Relaxed structures from a DFT study of interstitial Ag in Pb2ZrTiO6 (R3m)

They can include metastable forms and reference structures, such as a clean host or a free molecule. Learned potentials proposed many of the starting structures, and made any amorphous part.

A periodic cell (AgO78Pb26Ti13Zr13, charge +3), relaxed in r2SCAN:
131
Lattice="11.4679 -3.3105 4.7477 8.6009 1.6552 -9.4954 2.867 8.2762 9.4954" pbc="T T T"
O 9.915 2.486 -7.606
Ti 8.552 1.652 -6.262
O 7.161 0.822 -5.315
O 10.029 0.82 -5.338
O 8.617 3.3 -5.32
O 12.929 0.877 -5.239
Pb 11.428 3.355 -4.852
Zr 11.417 0.022 -3.907
Zr 17.135 0.004 -3.868
Zr 8.603 4.925 -3.946
O 12.959 -0.894 -2.872
O 18.693 -0.883 -2.875
O 5.794 1.77 -2.871
O 11.512 1.771 -2.873
O 7.079 4.138 -2.853
O 10.161 4.102 -2.915
O 15.696 -0.927 -2.84
O 17.201 1.746 -2.83
O 12.913 4.069 -2.836
Pb 14.119 1.818 -2.558
Pb 11.174 6.771 -2.554
Pb 8.451 1.602 -2.477
Ti 17.295 3.273 -1.72
Ti 14.282 -1.596 -1.545
Ti 5.663 3.272 -1.515
Ti 11.359 3.276 -1.535
Pb 13.784 5.287 -0.82
O 2.861 0.032 -0.562
O 8.635 0.005 -0.59
O 7.132 2.433 -0.578
O 10.003 2.499 -0.574
O 12.862 2.478 -0.581
O 18.637 2.469 -0.586
O 11.461 4.989 -0.594
O 10.034 7.5 -0.576
O 12.907 7.469 -0.581
O 14.353 -0.003 -0.549
O 4.306 2.461 -0.548
O 15.791 2.519 -0.503
O 17.189 4.938 -0.507
Pb 11.315 -0.018 -0.074
Pb 5.653 0.113 -0.056
Pb 17.119 0.074 -0.053
Pb 8.571 4.985 0.009
Ag 15.778 4.146 0.693
Zr 14.221 1.588 0.831
Zr 2.818 1.667 0.879
Zr 8.545 1.675 0.856
Zr 11.42 6.65 0.888
O 11.495 -1.549 1.888
O 7.115 0.743 1.886
O 15.806 0.738 1.872
O 4.402 0.836 1.889
O 10.093 0.763 1.865
O 12.802 0.773 1.911
O 2.875 3.421 1.862
O 8.657 3.399 1.89
O 14.361 3.398 1.906
O 20.078 3.374 1.88
O 7.243 5.742 1.899
O 9.942 5.741 1.874
O 15.749 5.749 1.903
O 18.75 5.779 1.867
O 12.976 5.858 1.933
O 11.522 8.41 1.861
Pb 5.573 3.379 2.213
Pb 14.127 8.189 2.222
Pb 8.532 -1.501 2.304
Pb 14.163 -1.549 2.271
Pb 11.322 3.361 2.277
Pb 8.454 8.368 2.264
Pb 17.628 3.067 2.447
Ti 5.659 0.007 3.247
Ti 8.565 5.017 3.247
Ti 11.408 0.043 3.269
Ti 14.289 4.98 3.274
Ti 20.045 5.073 3.258
O 10.03 -0.819 4.202
O 12.892 -0.79 4.186
O 7.202 -0.75 4.192
O 17.234 1.615 4.23
O 5.799 1.671 4.176
O 11.454 1.689 4.174
O 4.276 4.107 4.153
O 7.206 4.126 4.189
O 12.916 4.137 4.179
O 18.687 4.138 4.234
O 10.063 4.187 4.168
O 8.624 6.62 4.207
O 14.416 6.648 4.166
O 20.08 6.655 4.195
O 15.749 4.197 4.253
Pb 8.376 1.663 4.526
Pb 5.659 6.83 4.61
Pb 11.386 -3.253 4.696
Pb 14.273 1.693 4.676
Pb 11.362 6.631 4.674
Pb 17.053 6.572 4.654
Zr 5.727 3.377 5.505
Zr 11.431 3.34 5.599
Zr 17.146 3.33 5.64
Zr 8.564 8.322 5.586
O 7.248 2.413 6.585
O 12.985 2.451 6.603
O 11.508 5.083 6.615
O 17.225 5.055 6.65
O 7.103 7.345 6.609
O 4.408 7.43 6.595
O 10.098 7.415 6.628
O 12.815 7.405 6.623
O 15.696 2.4 6.656
O 9.975 2.465 6.696
O 5.769 5.006 6.713
Pb 11.492 -0.037 7.004
Pb 14.239 5.031 7.019
Pb 8.431 5.143 6.975
Ti 14.291 1.706 7.97
Ti 11.443 6.629 7.961
Ti 5.71 6.729 7.961
O 12.902 0.812 8.91
O 14.326 3.308 8.939
O 10.05 5.774 8.923
O 12.909 5.821 8.929
O 15.783 5.759 8.929
O 18.593 5.759 8.936
O 7.184 5.865 8.928
Pb 11.389 3.333 9.434
Zr 8.643 5.107 10.341
Zr 14.301 5.005 10.357
O 12.849 4.027 11.373
O 8.61 6.738 11.437

A periodic cell (AgO78Pb26Ti13Zr13, charge -1), relaxed in r2SCAN with forces of up to 0.12 eV/Å left:
131
Lattice="11.4679 -3.3105 4.7477 8.6009 1.6552 -9.4954 2.867 8.2762 9.4954" pbc="T T T"
O 9.975 2.45 -7.633
Ti 8.58 1.626 -6.255
O 10.074 0.858 -5.351
O 7.201 0.788 -5.298
O 12.956 0.818 -5.33
O 8.585 3.292 -5.319
Pb 11.566 3.276 -4.84
Zr 11.473 -0.023 -3.89
Zr 17.241 -0.025 -3.866
Zr 8.647 4.961 -3.933
O 11.557 1.769 -2.984
O 12.954 -0.898 -2.866
O 18.737 -0.868 -2.851
O 15.636 -0.768 -2.885
O 17.255 1.762 -2.906
O 7.105 4.113 -2.862
O 12.779 4.122 -2.937
O 5.742 1.728 -2.844
O 10.061 4.044 -2.777
Pb 8.647 1.575 -2.55
Pb 14.382 1.59 -2.484
Pb 11.659 6.579 -2.529
Ti 11.485 3.259 -1.567
Ti 14.35 -1.683 -1.496
Ti 5.71 3.279 -1.534
Ti 17.224 3.307 -1.507
O 10.102 1.846 -0.836
Pb 8.138 5.2 -0.72
O 11.879 5.197 -0.704
O 14.295 0.005 -0.583
O 2.873 0.062 -0.593
O 15.804 2.413 -0.585
O 4.325 2.482 -0.552
O 12.928 2.494 -0.583
O 18.655 2.461 -0.582
O 7.215 2.55 -0.581
O 8.353 -0.091 -0.511
O 17.202 4.919 -0.543
O 9.981 7.481 -0.51
O 12.885 7.661 -0.492
Pb 5.842 0.042 -0.06
Pb 11.499 0.019 -0.138
Pb 17.269 -0.026 -0.056
Pb 14.243 4.935 -0.116
Ag 10.209 4.049 0.573
Zr 14.412 1.609 0.825
Zr 8.68 1.718 0.805
Zr 2.919 1.664 0.887
Zr 11.478 6.644 0.864
O 10.08 0.692 1.844
O 7.064 0.863 1.827
O 18.675 5.666 1.836
O 7.261 5.802 1.834
O 11.534 -1.59 1.944
O 4.373 0.735 1.9
O 15.864 0.724 1.867
O 12.806 0.857 1.893
O 2.9 3.426 1.879
O 14.295 3.387 1.865
O 20.091 3.368 1.905
O 15.764 5.709 1.937
O 13.048 5.804 1.852
O 11.525 8.403 1.872
O 9.989 5.908 2.088
O 8.425 3.32 2.17
Pb 17.15 3.577 2.216
Pb 14.345 -1.745 2.284
Pb 8.612 -1.538 2.253
Pb 5.941 3.301 2.269
Pb 8.585 8.065 2.252
Pb 14.294 8.353 2.284
Pb 11.898 3.032 2.393
Ti 11.486 -0.087 3.238
Ti 5.767 0.016 3.223
Ti 8.645 4.927 3.236
Ti 14.357 5.03 3.243
Ti 20.13 5.041 3.222
O 18.589 4.178 4.135
O 7.221 -0.75 4.156
O 10.035 -0.835 4.174
O 12.927 -0.796 4.195
O 11.406 1.615 4.227
O 17.174 1.64 4.209
O 5.734 1.697 4.159
O 4.266 4.194 4.243
O 12.939 4.18 4.231
O 15.761 4.166 4.184
O 14.319 6.65 4.17
O 19.99 6.65 4.171
O 8.448 6.677 4.185
O 9.984 4.25 4.342
O 7.062 4.31 4.262
Pb 8.682 1.603 4.677
Pb 5.846 6.531 4.655
Pb 11.442 6.527 4.682
Pb 17.256 6.658 4.703
Pb 14.396 1.628 4.758
Zr 5.774 3.296 5.617
Zr 11.478 3.295 5.643
Zr 17.179 3.336 5.628
Zr 8.6 8.256 5.606
O 7.249 2.419 6.644
O 12.979 2.4 6.622
O 11.566 5.045 6.649
O 17.271 5.099 6.62
O 10.062 7.269 6.604
O 7.057 7.404 6.619
O 9.948 2.473 6.659
O 15.662 2.501 6.657
O 5.621 5.049 6.703
O 4.38 7.434 6.652
O 12.77 7.493 6.655
Pb 11.515 -0.035 7.028
Pb 8.664 4.942 7.024
Pb 14.306 4.946 7.071
Ti 14.363 1.655 8.017
Ti 5.743 6.639 7.998
Ti 11.461 6.62 8.001
O 12.915 0.784 8.914
O 14.256 3.332 8.926
O 10.052 5.662 8.889
O 7.157 5.792 8.941
O 15.781 5.764 8.921
O 12.915 5.86 8.95
O 18.643 5.873 8.96
Pb 11.445 3.339 9.449
Pb 2.979 8.24 9.434
Zr 8.583 5.002 10.342
Zr 14.363 4.963 10.369
O 12.769 4.153 11.377
O 8.716 6.734 11.354

A periodic cell (AgO36Pb12Ti6Zr6, charge -1), relaxed in r2SCAN with forces of up to 0.14 eV/Å left:
61
Lattice="5.7339 -6.621 -4.7477 -2.867 8.2762 -4.7477 5.7339 6.621 4.7477" pbc="T T T"
O 4.374 2.368 -7.421
Ti 2.841 1.629 -6.282
O 1.468 5.592 -5.378
O 4.344 5.643 -5.333
O 7.154 5.71 -5.311
O 5.512 -1.68 -5.234
O 2.796 3.184 -5.195
O 4.14 0.782 -5.116
Pb 5.768 3.448 -4.956
Pb 2.921 -1.604 -4.889
O 0.508 7.863 -4.696
Pb 8.133 7.957 -4.749
Zr 5.782 -0.038 -3.938
Zr 8.617 4.88 -3.888
Zr 2.8 4.992 -3.935
Pb 3.347 1.879 -2.998
O 7.22 -1.003 -2.889
O 5.717 1.722 -2.868
O 4.348 4.078 -2.906
O 2.871 6.731 -2.917
O 4.232 -0.817 -2.763
O 1.306 4.101 -2.82
O 7.058 4.078 -2.847
O 8.659 6.667 -2.827
O 7.301 9.093 -2.844
O 1.653 9.226 -2.816
Pb -0.097 6.719 -2.672
O 4.333 9.017 -2.748
Pb 5.55 -3.362 -2.576
Pb 8.867 1.631 -2.535
Pb 5.529 6.623 -2.505
Ti 8.497 -1.713 -1.616
Ti 2.836 -1.671 -1.535
Ag 1.475 0.608 -1.532
Ti 5.799 3.274 -1.537
Ti 0.001 3.375 -1.473
Ti 2.812 8.278 -1.531
O 8.595 -0.097 -0.556
O 4.318 2.41 -0.596
O 10.039 2.376 -0.596
O 5.562 4.916 -0.624
O 1.369 7.44 -0.609
O 4.231 7.358 -0.587
O 7.093 7.381 -0.628
O 7.144 2.519 -0.491
O 2.87 9.85 -0.462
O 4.367 12.344 -0.494
O 1.367 2.774 -0.337
Pb 2.91 4.791 -0.154
Pb 5.61 0.027 -0.127
Pb 5.757 9.927 -0.115
Zr 2.797 1.546 0.739
Zr 8.533 1.665 0.84
Zr 5.702 6.532 0.752
O 7.166 5.443 1.657
O 3.04 3.359 1.822
O 5.614 8.329 1.813
O 8.772 3.37 1.856
O 4.21 5.754 1.909
O 4.318 10.636 1.93
Pb 5.541 3.239 2.189

A periodic cell (AgO78Pb26Ti13Zr13, charge -1), relaxed in r2SCAN:
131
Lattice="11.4679 -3.3105 4.7477 8.6009 1.6552 -9.4954 2.867 8.2762 9.4954" pbc="T T T"
O 9.972 2.383 -7.571
Ti 8.63 1.624 -6.276
O 9.986 0.757 -5.293
O 15.738 0.777 -5.342
O 7.116 0.94 -5.317
O 12.868 0.873 -5.326
O 8.655 3.311 -5.309
Pb 11.491 3.377 -4.794
Zr 11.419 0.012 -3.884
Zr 17.135 -0.003 -3.926
Zr 8.628 4.977 -3.863
O 13.018 -0.842 -2.977
O 18.715 -0.816 -2.875
O 7.084 4.113 -2.93
O 12.825 4.099 -2.922
O 15.752 -0.926 -2.755
O 11.554 1.745 -2.816
O 17.17 1.728 -2.85
O 10.148 4.127 -2.848
O 5.886 1.652 -2.598
Pb 8.37 1.642 -2.495
Pb 14.137 1.67 -2.545
Pb 11.465 6.642 -2.441
Ti 14.324 -1.665 -1.585
Ti 5.685 3.26 -1.508
Ti 11.442 3.332 -1.485
Ti 17.17 3.362 -1.526
O 13.896 0.243 -0.757
Pb 17.651 0.219 -0.698
O 8.566 0.036 -0.592
O 18.69 2.532 -0.594
O 11.527 5.046 -0.605
O 10.06 7.511 -0.568
O 12.892 7.503 -0.556
O 2.948 -0.034 -0.514
O 10.125 2.535 -0.467
O 15.851 2.496 -0.506
O 7.288 2.622 -0.533
O 12.971 2.709 -0.546
O 4.362 2.583 -0.404
Pb 5.69 -0.027 -0.079
Pb 11.549 -0.015 -0.125
Pb 8.453 4.83 -0.098
Pb 14.225 4.926 -0.087
Ag 15.573 -0.935 0.594
Zr 14.329 1.659 0.841
Zr 2.841 1.61 0.906
Zr 8.598 1.635 0.865
Zr 11.417 6.594 0.875
Zr 17.172 6.595 0.863
O 12.79 0.827 1.843
O 14.298 3.441 1.843
O 11.499 -1.571 1.893
O 4.411 0.84 1.915
O 7.083 0.767 1.861
O 2.8 3.381 1.906
O 8.533 3.413 1.883
O 20.036 3.427 1.9
O 10.005 5.673 1.92
O 13.014 5.816 1.863
O 15.695 5.761 1.895
O 7.294 5.871 1.936
O 18.784 5.856 1.862
O 11.451 8.374 1.887
O 10.103 0.837 1.964
O 15.832 0.974 2.118
Pb 17.16 3.086 2.234
Pb 8.497 8.132 2.186
Pb 8.474 -1.702 2.268
Pb 5.707 3.227 2.273
Pb 11.441 3.255 2.268
Pb 14.293 8.155 2.269
Pb 13.872 -1.911 2.424
Ti 5.689 -0.002 3.234
Ti 11.379 0.033 3.239
Ti 8.618 4.938 3.243
Ti 14.327 4.917 3.218
Ti 20.034 4.95 3.24
O 7.082 8.499 3.935
O 15.757 4.083 4.143
O 10.008 -0.773 4.197
O 12.876 -0.788 4.249
O 5.783 1.654 4.18
O 11.541 1.651 4.192
O 17.411 1.689 4.21
O 10.015 4.005 4.161
O 4.281 4.075 4.166
O 7.162 4.194 4.206
O 12.886 4.166 4.172
O 18.652 4.232 4.228
O 14.428 6.605 4.174
O 20.154 6.654 4.155
O 8.845 6.534 4.253
Pb 14.277 1.514 4.638
Pb 17.029 6.53 4.604
Pb 5.728 6.641 4.612
Pb 8.596 1.676 4.701
Pb 22.783 6.549 4.708
Pb 11.36 6.62 4.658
Zr 8.544 8.312 5.546
Zr 5.746 3.341 5.614
Zr 11.477 3.331 5.607
Zr 17.171 3.269 5.594
O 17.061 5.074 6.524
O 9.987 2.37 6.584
O 12.967 2.414 6.638
O 15.699 2.366 6.614
O 7.289 2.497 6.645
O 11.371 5.078 6.608
O 7.136 7.304 6.595
O 4.403 7.49 6.623
O 10.174 7.494 6.559
O 5.659 5.043 6.687
O 12.887 7.327 6.67
Pb 11.572 0.144 6.971
Pb 14.342 5.017 7.004
Pb 8.609 5.061 7.005
Ti 14.358 1.66 7.976
Ti 5.735 6.554 7.992
Ti 11.445 6.653 7.97
O 12.923 0.857 8.946
O 8.693 3.336 8.918
O 14.379 3.323 8.899
O 7.162 5.773 8.928
O 12.827 5.764 8.939
O 9.976 5.884 8.89
O 15.694 5.859 8.878
Pb 11.404 3.285 9.431
Zr 14.258 4.942 10.308
O 12.846 4.047 11.36
O 8.572 6.724 11.352

A periodic cell (AgO36Pb12Ti6Zr6, charge +2, atomic moments summing to 0.9 μB), relaxed in r2SCAN with forces of up to 0.22 eV/Å left:
61
Lattice="5.7339 -6.621 -4.7477 -2.867 8.2762 -4.7477 5.7339 6.621 4.7477" pbc="T T T"
O 4.092 2.556 -7.566
Ti 2.917 1.707 -6.316
O 4.227 5.767 -5.31
O 5.746 -1.708 -5.216
O 4.195 0.784 -5.241
O 2.723 3.228 -5.175
O 1.317 5.735 -5.175
O 7.052 5.693 -5.244
Pb 6.048 3.185 -5.125
Pb 0.214 3.292 -4.93
Pb 2.841 -1.195 -4.69
Zr 5.72 -0.055 -3.942
Zr 2.95 4.968 -3.937
Pb 8.586 1.147 -3.258
O 8.465 6.741 -2.915
O 5.62 1.718 -2.771
O 1.318 4.158 -2.812
O 7.007 4.175 -2.775
O 2.726 6.678 -2.78
O 4.164 9.1 -2.784
O 4.143 -0.81 -2.748
O 7.117 -0.786 -2.654
Pb 6.04 6.677 -2.678
Pb 5.998 -3.316 -2.643
O 4.221 4.069 -2.631
O 7.07 8.993 -2.626
O 1.356 9.058 -2.592
Pb 3.022 1.69 -2.521
Pb 0.207 6.435 -2.55
Ti 2.942 8.27 -1.689
Ti 5.672 3.3 -1.592
Ag 8.59 3.28 -1.583
Ti 2.933 -1.707 -1.466
Ti 8.67 -1.71 -1.524
Ti 0.121 3.265 -1.534
O 4.233 12.44 -0.557
Pb 6.068 -0.017 -0.456
O 4.244 2.447 -0.49
O 1.451 2.466 -0.542
O 7.163 7.331 -0.517
O 4.177 7.395 -0.454
O 2.703 -0.067 -0.434
O 7.032 2.385 -0.408
O 10.166 2.408 -0.398
O 5.615 4.818 -0.361
O 1.394 7.461 -0.405
O 2.745 9.819 -0.385
O 8.495 -0.15 -0.335
Pb 0.216 -0.037 -0.263
Pb 3.078 4.772 -0.344
Zr 2.929 11.599 0.717
Zr 5.732 6.641 0.827
Zr 2.943 1.583 0.863
Zr 8.699 1.625 0.879
O 2.698 3.394 1.893
O 5.717 8.383 1.894
Pb 6.03 3.385 1.955
O 8.471 3.366 1.971
O 7.143 5.724 1.967
O 4.151 5.775 1.967
O 4.372 10.809 1.964

A periodic cell (AgO36Pb12Ti6Zr6, charge +5), relaxed in r2SCAN with forces of up to 0.16 eV/Å left:
61
Lattice="5.7339 -6.621 -4.7477 -2.867 8.2762 -4.7477 5.7339 6.621 4.7477" pbc="T T T"
O 4.004 2.84 -7.55
Pb 2.503 4.522 -6.966
Ti 2.86 1.538 -6.28
O 4.211 5.567 -5.475
O 4.317 0.936 -5.331
O 7.076 5.813 -5.303
O 1.459 5.867 -5.348
O 2.565 3.243 -5.214
O 5.545 -1.759 -5.125
Pb 5.802 3.499 -4.937
Ag 7.029 -2.516 -4.014
Zr 5.656 0.174 -3.927
Zr 2.85 4.963 -3.884
Zr 8.625 5.027 -3.948
O 3.354 -3.193 -2.943
O 8.647 6.823 -2.931
O 7.071 -0.928 -2.806
O 5.896 1.817 -2.815
O 4.25 4.012 -2.8
O 1.231 4.28 -2.803
O 6.994 4.323 -2.843
O 2.943 6.708 -2.839
O 1.365 8.959 -2.757
O 7.135 9.09 -2.804
O 4.12 9.308 -2.773
O 4.104 -0.53 -2.743
Pb 8.656 1.6 -2.703
Pb 5.928 6.611 -2.58
Pb 2.997 1.803 -2.543
Pb 0.206 6.652 -2.531
Ti -0.135 3.249 -1.729
Ti 8.648 -1.62 -1.568
Ti 2.863 8.429 -1.557
Ti 2.844 -1.559 -1.548
Ti 5.802 3.327 -1.537
O 10.042 2.288 -0.677
Pb 3.243 5.422 -0.71
O 4.334 12.253 -0.669
O 4.371 2.331 -0.577
O 5.542 5.026 -0.58
O 1.47 7.321 -0.567
O 7.208 7.302 -0.594
O 8.312 -0.059 -0.523
O 1.387 2.546 -0.529
O 4.273 7.529 -0.495
O 2.682 9.911 -0.457
O 2.63 -0.064 -0.432
O 7.194 2.767 -0.42
Pb 5.754 -0.146 -0.332
Pb 5.681 9.9 -0.223
Pb 0.035 0.166 -0.129
Pb 8.683 4.899 -0.143
Zr 8.534 1.602 0.737
Zr 2.975 1.624 0.796
Zr 5.792 6.6 0.857
O 2.89 3.466 1.796
O 7.186 5.474 1.827
O 5.859 8.394 1.84
O 4.259 10.644 1.923
O 4.159 5.929 1.982
Pb 5.792 3.385 2.155

A periodic cell (AgO78Pb26Ti13Zr13, charge +5), relaxed in r2SCAN:
131
Lattice="11.4679 -3.3105 4.7477 8.6009 1.6552 -9.4954 2.867 8.2762 9.4954" pbc="T T T"
O 9.85 2.568 -7.592
Ti 8.567 1.745 -6.25
O 12.96 0.713 -5.309
O 7.177 0.763 -5.326
O 10.024 0.851 -5.3
O 8.485 3.307 -5.264
Pb 11.478 3.309 -4.792
Zr 17.197 0.044 -3.873
Zr 8.625 5.001 -3.86
Zr 11.459 -0.014 -3.833
O 18.63 -0.994 -2.85
O 11.622 1.78 -2.897
O 17.367 1.841 -2.889
O 12.949 -0.907 -2.839
O 15.634 -0.75 -2.838
O 5.84 1.806 -2.829
O 9.996 3.936 -2.815
O 6.984 4.267 -2.843
O 12.728 4.271 -2.837
O 9.901 -0.693 -2.685
Pb 8.67 1.69 -2.497
Pb 11.443 6.667 -2.535
Pb 14.241 1.575 -2.447
Ti 14.326 -1.651 -1.492
Ti 17.18 3.157 -1.484
Ti 5.764 3.323 -1.466
Ti 11.464 3.293 -1.496
O 10.088 2.285 -0.585
O 12.932 2.554 -0.557
O 18.682 2.576 -0.565
O 12.965 7.28 -0.64
O 10.06 7.519 -0.567
O 2.714 -0.052 -0.483
O 8.327 -0.097 -0.47
O 14.176 -0.015 -0.518
O 15.832 2.296 -0.54
O 4.337 2.411 -0.529
O 7.221 2.599 -0.548
O 11.279 4.89 -0.498
O 16.926 4.864 -0.403
Pb 8.684 5 -0.194
Pb 5.783 -0.03 -0.122
Pb 11.517 -0.004 -0.044
Pb 17.221 0.073 -0.028
Pb 14.316 4.979 -0.026
Zr 11.448 6.633 0.759
Zr 8.612 1.608 0.853
Zr 2.877 1.679 0.892
Zr 14.327 1.652 0.9
Zr 17.221 6.611 0.966
O 11.579 -1.587 1.909
O 9.999 0.619 1.926
O 4.273 0.686 1.943
O 15.747 0.678 1.929
O 12.71 0.922 1.926
O 6.97 0.967 1.914
O 2.957 3.43 1.916
O 8.751 3.403 1.851
O 14.36 3.439 1.878
O 20.147 3.405 1.921
O 7.153 5.655 1.946
O 18.676 5.672 1.925
O 9.858 5.885 1.878
O 15.577 5.894 1.936
O 11.524 8.318 1.931
O 12.815 5.676 1.979
Pb 5.74 3.19 2.235
Pb 11.627 3.371 2.22
Pb 8.735 8.399 2.217
Pb 14.552 8.416 2.225
Pb 8.73 -1.658 2.28
Pb 14.375 -1.555 2.299
Pb 17.325 3.268 2.28
Ti 8.497 4.873 3.025
Ti 5.77 -0.009 3.26
Ti 11.469 0.003 3.263
Ti 14.405 4.936 3.257
Ti 20.07 5 3.254
Pb 11.906 6.949 3.917
O 7.221 3.928 4.087
O 10.101 -0.986 4.191
O 7.224 -0.731 4.191
O 12.917 -0.745 4.215
O 5.581 1.636 4.24
O 17.045 1.661 4.231
O 12.955 3.994 4.196
O 18.68 4.032 4.197
O 10.022 4.218 4.213
O 15.796 4.213 4.211
O 11.242 1.62 4.293
O 4.371 4.326 4.278
O 14.194 6.594 4.25
O 19.961 6.601 4.259
O 8.456 6.511 4.354
Pb 8.637 1.737 4.637
Pb 11.467 -3.209 4.678
Pb 14.48 1.638 4.671
Pb 5.824 6.603 4.673
Pb 17.25 6.668 4.714
Ag 9.931 5.771 5.488
Zr 5.71 3.251 5.568
Zr 11.562 3.25 5.583
Zr 17.223 3.342 5.622
Zr 8.515 8.416 5.616
O 15.572 2.604 6.635
O 6.274 5.06 6.564
O 11.513 5.125 6.552
O 17.217 5.092 6.63
O 4.327 7.124 6.593
O 12.846 2.336 6.745
O 7.189 2.437 6.725
O 9.758 2.869 6.716
O 9.954 7.345 6.704
O 6.949 7.677 6.679
Pb 11.633 0.01 7.032
Pb 14.489 4.91 7.013
Pb 8.29 4.524 7.379
Ti 14.371 1.675 8.031
Ti 11.537 6.643 7.98
Ti 5.72 6.699 7.985
O 9.93 5.509 8.772
O 14.197 3.316 8.949
O 15.777 5.71 8.926
O 7.199 5.827 8.924
O 18.653 5.862 8.925
O 12.99 0.713 8.978
O 12.815 5.796 9.007
Pb 11.51 3.379 9.39
Zr 14.365 4.943 10.383
O 12.786 4.179 11.421
O 8.675 6.755 11.359

A periodic cell (AgO36Pb12Ti6Zr6, charge +5), relaxed in r2SCAN with forces of up to 0.26 eV/Å left:
61
Lattice="5.7339 -6.621 -4.7477 -2.867 8.2762 -4.7477 5.7339 6.621 4.7477" pbc="T T T"
O 3.04 0.097 -7.562
O 4.037 2.699 -7.61
Pb 2.452 4.197 -7.48
Ti 2.868 1.462 -6.221
O 2.632 3.334 -5.372
O 5.707 -1.631 -5.306
O 4.384 5.74 -5.298
O 4.353 1.005 -5.227
O 1.511 5.925 -5.227
O 7.261 5.864 -5.213
O 4.635 -4.215 -4.954
Pb 5.867 3.315 -4.838
Pb 2.704 8.545 -4.542
Zr 5.741 0.081 -4.041
Zr 2.931 4.908 -3.841
Zr 8.7 4.885 -3.783
O 6.005 1.784 -2.891
O 1.279 4.239 -2.874
O 3.184 -3.316 -2.79
O 7.255 -0.903 -2.839
O 0.264 1.706 -2.777
O 4.317 3.946 -2.771
O 7.033 4.278 -2.786
O 2.91 6.695 -2.798
O 7.141 8.886 -2.818
O 1.42 9.016 -2.783
O 4.113 9.174 -2.786
O 4.338 -0.806 -2.734
Pb 8.509 1.549 -2.568
Pb 0.235 6.525 -2.582
Pb 5.804 6.483 -2.462
Pb 2.881 1.631 -2.439
Pb 2.823 11.482 -2.429
Ag 5.824 -1.664 -1.677
Ti 2.754 -1.654 -1.462
Ti 8.818 -1.686 -1.532
Ti 0.064 3.32 -1.49
Ti 5.772 3.312 -1.512
Ti 2.956 8.22 -1.391
O 8.603 -0.014 -0.553
O 1.662 2.69 -0.579
O 2.756 -0.012 -0.5
O 4.487 2.307 -0.48
O 7.322 2.611 -0.521
O 5.629 4.928 -0.513
O 7.248 7.281 -0.52
O 1.541 7.35 -0.509
O 2.721 9.895 -0.453
O 4.378 7.533 -0.44
O 4.425 12.292 -0.448
Pb 2.918 4.897 -0.153
Pb 8.663 4.756 -0.111
Pb 5.819 9.816 -0.059
Zr 8.497 1.5 0.79
Zr 2.82 1.712 0.878
Zr 5.8 6.576 0.916
O 3.097 3.442 1.905
O 7.306 5.558 1.912
O 4.256 5.839 1.993
O 4.292 10.491 2.079
Pb 5.7 6.484 4.597
